At the rigid-ion Morse (force field) level, rhombohedral TiBaO3 (uniaxial strain ∥ [0001]: -0.8%) (remark: doubtful) shows a volume per atom of 12.8 Å^3/atom. Experimentally, unstrained TiBaO3 (R3m) has a volume of 12.85 Å³/atom (diffraction).